{"compound": "platinum nickel germanide (PtNiGe2)", "space_group": "Pmn21", "method": "PBE", "cell volume per atom [A^3/atom]": 15.6}
{"compound": "L12 Pt3In", "space_group": "Pm-3m", "method": "r2SCAN", "ρ [g/cm^3]": 17.91, "⟨dNN⟩ [Å]": 2.842, "a-axis lattice constant [Å]": 4.019, "average of the 12 shortest interatomic distances from the In site [Å]": 2.842, "measured": "density 18.33 g/cm³ (yixunite, given as specific gravity), a = 3.992 Å (L1_2)"}
{"compound": "Y6ScInN8", "space_group": "C2/m", "system": "+1.5% uniaxial strain along [100]", "method": "r2SCAN", "cell volume per atom [A^3/atom]": 14.1}
{"compound": "rock-salt BaTe", "space_group": "Fm-3m", "system": "+3.6% uniaxial strain along [001], other dimensions held", "method": "PBEsol", "remark": "without LO-TO splitting", "maximum zone-center phonon frequency (no LO-TO splitting) [cm⁻¹]": 98}
{"compound": "Mn3SnN", "space_group": "R-3m", "system": "+2.4% biaxial strain in the (0001) plane, other dimensions held", "method": "PBE", "D(E) averaged from about 0.4 eV below to about 0.4 eV above EF [states/eV per atom]": 0.641, "highest spin moment of any atom [μB]": 2.515, "strain energy per atom [meV per atom]": 11.97, "mean in-plane stress σ∥ (positive = tensile) [GPa]": 6.048, "measured": "unstrained Mn3SnN (Pm-3m): ordered moment 2.5 μB (powder, for Mn, 250 K, neutron diffraction)"}
{"compound": "InGaAl2S6", "space_group": "R3", "method": "SevenNet-l3i5 (machine-learned potential)", "cell volume per atom [A^3/atom]": 19.2}
{"compound": "lithium selenoindate (LiInSe2)", "space_group": "P-4m2", "method": "PBEsol", "elastic stiffness c13 [GPa]": 28.02, "elastic stiffness c33 [GPa]": 42.21, "elastic stiffness c44 [GPa]": 15.60, "ν (Hill average)": 0.334, "longitudinal sound speed in the polycrystalline material [km s⁻¹]": 3.459, "aggregate shear-wave velocity VS [km s⁻¹]": 1.728}
{"compound": "Li-Ag-Tl compound Li2AgTl", "space_group": "Fm-3m", "system": "keeping the Li2AgSn lattice", "method": "PBE", "elastic stiffness c44 [GPa]": 32.96, "ν (Hill average)": 0.299, "longitudinal sound speed in the polycrystalline material [km s⁻¹]": 2.920, "aggregate shear-wave velocity VS [km s⁻¹]": 1.564, "θD^el [K]": 200.7}